Computed values

crystal; space group; case; method; remark; result; experimental value
copper iron selenide CuFe₂Se₄; No. 12; -; PBEsol; -; "theoretical density 7.180 g cm⁻³; ⟨d_NN⟩ 2.372 angstrom; a 12.42 angstrom; length of lattice vector b 3.520 angstrom; lattice parameter c 5.858 angstrom; lattice parameter β (conventional cell) 117.5 deg"; -
Cr₂NiSn₃ intermetallic; No. 65; -; r2SCAN; -; "theoretical density 7.350 g cm⁻³; ⟨d_NN⟩ 2.704 angstrom; a 5.710 angstrom; length of lattice vector b 9.168 angstrom; lattice parameter c 4.478 angstrom; ⟨d_NN⟩ (Cr site, 10-fold coordination) 2.756 angstrom"; -
infinite-layer SrCuO2; P4/mmm; -; r2SCAN; -; "theoretical density 5.747 g cm⁻³; ⟨d_NN⟩ 2.121 angstrom; a 3.916 angstrom; lattice parameter c 3.451 angstrom; ⟨d_NN⟩ (Cu site, 4-fold coordination) 1.958 angstrom"; "a = 3.928, c = 3.433 Å; SrCuO2 (Cmcm): density 5.32 g/cm³ (single crystal, X-ray density)"
indium gallium oxide In₃GaO; No. 221; -; PBEsol; -; "theoretical density 6.731 g cm⁻³; ⟨d_NN⟩ 2.563 angstrom; a 4.734 angstrom; ⟨d_NN⟩ (In site, 2-fold coordination) 2.367 angstrom"; -
Co₂NiIn₃ intermetallic; No. 139; ordered, space group I4/mmm, 56% unlike pairs; PBEsol; -; "theoretical density 9.793 g cm⁻³; ⟨d_NN⟩ 2.658 angstrom; a 4.360 angstrom; lattice parameter c 18.59 angstrom"; -
AsHgInS; No. 160; -; PBEsol; -; "theoretical density 6.502 g cm⁻³; ⟨d_NN⟩ 2.541 angstrom; a 4.252 angstrom; lattice parameter c 20.66 angstrom; ⟨d_NN⟩ (Hg site, 4-fold coordination) 2.617 angstrom"; -
Mo₃Se₆TaTe₂; No. 8; -; r2SCAN+D3(BJ); -; "theoretical density 7.488 g cm⁻³; ⟨d_NN⟩ 2.570 angstrom; a 27.46 angstrom; length of lattice vector b 3.362 angstrom; lattice parameter c 5.885 angstrom; lattice parameter β (conventional cell) 102.1 deg"; -
iron nickel platinum germanide Fe₂NiPtGe₈; No. 71; -; PBEsol; -; "theoretical density 7.486 g cm⁻³; ⟨d_NN⟩ 2.304 angstrom; a 6.331 angstrom; length of lattice vector b 8.132 angstrom; lattice parameter c 8.156 angstrom; ⟨d_NN⟩ (Pt site, 6-fold coordination) 2.447 angstrom"; -
PdPtAu₇ intermetallic; No. 162; -; r2SCAN; -; "theoretical density 18.28 g cm⁻³; ⟨d_NN⟩ 2.858 angstrom; a 5.006 angstrom; lattice parameter c 14.06 angstrom; ⟨d_NN⟩ (Pt site, 12-fold coordination) 2.878 angstrom"; -
ClErLa₂O₄; No. 123; -; PBEsol; not the ground state; "theoretical density 6.417 g cm⁻³; ⟨d_NN⟩ 2.423 angstrom; a 3.950 angstrom; ⟨d_NN⟩ (Er site, 8-fold coordination) 2.387 angstrom"; -
Fe2CoPt3Ni2; R3m; -; PBEsol; -; "theoretical density 14.23 g cm⁻³; ⟨d_NN⟩ 2.518 angstrom; a 2.643 angstrom; lattice parameter c 50.53 angstrom; ⟨d_NN⟩ (Pt site, 12-fold coordination) 2.683 angstrom"; -
C₄HfSiTa₂; No. 156; -; r2SCAN; -; "theoretical density 9.412 g cm⁻³; ⟨d_NN⟩ 2.005 angstrom; a 3.385 angstrom; lattice parameter c 10.96 angstrom; ⟨d_NN⟩ (Ta site, 4-fold coordination) 2.076 angstrom"; -